Simulation summary

We ran DFT (r2SCAN) on a TiAlSiN(10-10) slab (P63mc, no. 186) (slab thickness = 7.4 Å) (remark: doubtful: the cells may differ in a second way, such as a distortion that only some of them made, so their differences needn't come from the stated change) and found that its density of states within about 0.2 eV of the Fermi level is 0.618 states/eV per atom.
We ran r2SCAN+rVV10 on a GaNiTlF6(11-20) slab (P312, no. 149) (slab thickness = 5.2 Å) (remark: doubtful: it includes the strain energy of another functional's geometry) and found that its surface energy is 0.57 J/m².
We ran hybrid DFT (HSE06) on MgSnPAs (I212121) and found that its calculated widest gap near the Fermi level is 1.680 eV and its calculated gap between filled and empty levels is 1.680 eV.
When an YLaS3(010) slab (P21/m, no. 11) (slab thickness = 11.9 Å) is calculated with hybrid DFT (HSE06), the calculated smallest direct gap is 2.351 eV.
When NbMo2N3 (P6322) is calculated with PET-MAD-S 1.6 (machine-learned potential), the volume is 10.3 Å³ per atom.
When a SnBaO3(001) slab (C2/c, no. 15) (slab thickness = 11.0 Å) is calculated with MACE-MPA-0+D3(BJ) (machine-learned potential), the surface energy is 0.82 J/m².
We ran DFT (r2SCAN) on a film with its surfaces parallel to the (11-20) planes of RhLaGe (≈8-Å-thick layer with the outermost Ge substituted by Sn, indices in the ordered crystal's lattice basis) and found that its work function is 3.99 eV.
When K3HSe2O8 (C2/m, no. 12) is calculated with MACE-MPA-0 (machine-learned potential), the volume is 16.9 Å³ per atom. In experiments on K3HSe2O8 (C2/c), the volume is 15.53 Å³/atom (diffraction).